rock-salt ZrC; DFT-PBE; near-Fermi-level density of states (DOS, window half-width ≈ 0.2 eV) 0.153 states/eV per atom; average electron speed at the Fermi level 5.610 10⁵ m/s; isotropic shear modulus μ (Hill approximation) 165.9 GPa; Young's modulus E in the Hill approximation 399.4 GPa; c11 470.1 GPa; c12 102.2 GPa [experimental value: shear modulus = 173 GPa (298 K), Young's modulus = 410 GPa (cubic), C11 = 472 GPa (rock salt, single crystal), C12 = 98.7 GPa (single crystal, 298 K, carbon-deficient, ZrC0.89 to ZrC0.94)]
HfZr2N3 (P-3m1, #164); DFT-r2SCAN; electrical resistivity at 300 K 17.2 μΩ cm
GaBPSb (P3m1, #156); MACE-MPA-0+D3(BJ) (machine-learned potential); lowest q = 0 optical phonon frequency ν_opt (minus sign if imaginary) 81.00 1/cm
LuLi (Pm-3m, #221); DFT-r2SCAN; electrical resistivity at 300 K 21.4 μΩ cm
HgS (P6_3/mmc, #194); PET-OMAD-S (machine-learned potential); E_f 0.02 eV atom⁻¹ [experimental value: HgS (P3121): formation enthalpy = -58.2 kJ/mol (298 K, red form)]
IrPd (P4/mmm, #123); PET-OMAD-S (machine-learned potential); bulk modulus B_0 277 GPa
Cu4BrCl3 (P-43m); DFT-PBEsol; E_f -0.39 eV atom⁻¹
alpha-Ti, -0.8% biaxial strain parallel to (0001); GFN1-xTB (tight binding); lowest q = 0 optical phonon frequency ν_opt (minus sign if imaginary) 150.6 1/cm
zinc-blende BP (F-43m), -2% uniaxial strain along [111]; MACE-MPA-0 (machine-learned potential); mean atomic volume 11.4 Å³/atom [experimental value: unstrained BP (F-43m): volume = 11.77 Å³/atom (diffraction)]
Li2PdSb (F-43m, #216), fixed Li2PdAl cell; DFT-PBEsol; mean nearest-neighbor separation 2.613 Å; mean distance d_avg of the 8 nearest atoms from the Sb site 2.613 Å
rock-salt LaS; DFT-r2SCAN; near-Fermi-level density of states (DOS, window half-width ≈ 0.2 eV) 0.560 states/eV per atom; average electron speed at the Fermi level 7.146 10⁵ m/s; free-carrier plasma energy averaged over all directions 5.829 eV; orientationally averaged ρλ figure of merit 11.25 10⁻¹⁶ Ω m²
diamond cubic Si; DFT-r2SCAN; relative energy ΔE vs. the lonsdaleite-type polymorph -12.82 meV per atom
BePd2 (I4/mmm, #139); PET-OMAD-S (machine-learned potential); E_f -0.53 eV atom⁻¹
Ge3C (P-4m2, #115); revPBE (remark: without LO-TO splitting); ω_max(Γ) 534 1/cm
fcc Cu; DFT-PBEsol; electrical resistivity at 300 K 1.7 μΩ cm [experimental value: resistivity = 1.72 μΩ cm (bulk)]
calcite CaCO3 (R-3c, #167); DFT-PBEsol; lattice parameter a 5.007 Å; unit cell dimension c 16.86 Å; volumetric mass density 2.725 g/cm^3; mean nearest-neighbor separation 1.506 Å; Ca–neighbour distance averaged over the 6 closest atoms 2.350 Å [experimental value: a = 4.99, c = 17.04 Å (calcite), density = 2.71 g/cm³ (calcite, at STP)]
cubic diamond (C), -2% biaxial strain parallel to (001); DFT (LDA); average electron effective mass 0.40 m₀ [experimental value: unstrained C (diamond, Fd-3m): electron mass = 0.386 m_e (single crystal, conductivity, time-resolved cyclotron resonance)]
rock-salt InTe; DFT-r2SCAN; mean atomic volume 30.2 Å³/atom [experimental value: volume = 29.22 Å³/atom (diffraction)]
CsCl-type MgY, uniaxial strain ε = +2.4% along [110]; DFT-r2SCAN (remark: without LO-TO splitting); ω_max(Γ) 232 1/cm
WGeTi (I4mm, #107); DFT-r2SCAN; near-Fermi-level density of states (DOS, window half-width ≈ 0.2 eV) 0.399 states/eV per atom; average electron speed at the Fermi level 3.464 10⁵ m/s; isotropic shear modulus μ (Hill approximation) 104.7 GPa; Young's modulus E in the Hill approximation 266.3 GPa; c11 310.3 GPa; c12 137.9 GPa
LiF (Fm-3m), -0.5% biaxial strain in the (111) plane; DFT-PBEsol; lattice parameter a 3.992 Å; volumetric mass density 2.707 g/cm^3; mean nearest-neighbor separation 1.996 Å; d_min(F–first shell) 1.996 Å; maximum first-shell F–neighbour separation r_max 1.996 Å; strain perpendicular to the (111) plane 0.212 % [experimental value: unstrained LiF (Fm-3m): a = 4.02 Å (X-ray diffraction); unstrained LiF (cubic, Fm-3m): density = 2.635 g/cm³ (293 K)]
ScCu2 (I4/mmm, #139); DFT-PBEsol (remark: without LO-TO splitting); ω_max(Γ) 266 1/cm
TaMoN (P4/nmm, #129); PET-OMAD-S (machine-learned potential); isotropic shear modulus μ (Hill approximation) 160.1 GPa; Young's modulus E in the Hill approximation 409.1 GPa; c11 481.8 GPa; c12 286.6 GPa; c13 170.2 GPa; c33 548.5 GPa
ε-Ti2N (P42/mnm), +2.4% biaxial strain in the (001) plane; DFT-PBEsol; near-Fermi-level density of states (DOS, window half-width ≈ 0.2 eV) 0.485 states/eV per atom; free-carrier plasma energy averaged over all directions 3.708 eV; ħω_p,ab 3.007 eV; free-carrier plasma energy in the c direction 4.814 eV; orientationally averaged ρλ figure of merit 13.12 10⁻¹⁶ Ω m²; basal-plane resistivity scaling figure of merit (ρ_0λ) 19.86 10⁻¹⁶ Ω m²